DFT results

According to r2SCAN meta-GGA, NiTeI (P42/mmc) (remark: the magnetic order is undecided) has a largest atomic moment of 0.28 μB, a magnetisation of 0.00 T, a size of the spin polarisation at Fermi level of 0.0 % and a lead of parallel spins over the best other order of -4 meV per magnetic atom.
At the DFT (PBE) level, ScFeB4 (Cmmm, No. 65) (without spin polarization) shows a shear modulus of 196 GPa and a Young's modulus of 459 GPa.
According to HSE06 hybrid DFT, Y2GeI2 (P-3m1, No. 164) has a calculated band gap of 0.52 eV.
According to r2SCAN meta-GGA, LiAgS (Cmme, No. 67) has a formation energy of -0.81 eV/atom.
According to r2SCAN meta-GGA, Li2MnBi2 (Ibam) has a largest atomic moment of 3.93 μB, a magnetisation of 0.00 T, a size of the spin polarisation at Fermi level of 0.0 % and a lead of parallel spins over the best other order of -8 meV per magnetic atom.
According to r2SCAN meta-GGA, Sc4Ru7SiAs5 (I4mm, No. 107) has a net magnetic moment of 0.00 μB/atom.
According to r²SCAN+rVV10, Ni2In-type MnCoSi has a formation energy of -0.39 eV/atom.
At the HSEsol level, Mg2SiSe4 (I-42m, No. 121) shows a calculated least direct gap of 3.89 eV, a density of 3.53 g/cm³ and an energy above competing phases of 55 meV/atom.
At the r²SCAN+rVV10 level, antiperovskite Yb3PbO shows a formation energy of -1.76 eV/atom.
At the r²SCAN+rVV10 level, BaMnS2 (Cmcm) shows a calculated least direct gap of 1.95 eV.
At the DFT (PBE) level, rock salt lanthanum monophosphide shows a volume of 27.7 Å³/atom. Measurements on LaP (Fm-3m) find a volume of 27.34 Å³/atom (diffraction).
At the PBE0 level, Sr3Sm2Zr4F28 (Cm) shows a formation energy of -4.07 eV/atom.